Simulation summary

crystal & space group & system & method & result & measured \\
\hline
monazite-type BiPO4 & P21/c & - & DFT-PBEsol & ρ$_{calc}$ 6.84 g/cm³ & BiPO4 (P21/m): density 6.323 g/cm³ \\
BaSi & Cmcm & - & PBEsol, at 300 K with vibrations & vibrationally corrected PBEsol equilibrium volume at room temperature 30.45 Å3/atom & volume 30.97 Å³/atom (diffraction) \\
GaSF & P-6m2 & gap: HSE06, wavelength: 589, thickness: 500 & PBE with independent particles and HSE06's gap, at 589 nm & real refractive index (589 nm) 2.18; optical anisotropy Δn (589 nm) 0.505 & - \\
Ga3 H1 Zr5 & P6$_3$/mcm, no. 193 & - & DFT-r2SCAN & E$_f$ -0.61 eV atom⁻¹ & - \\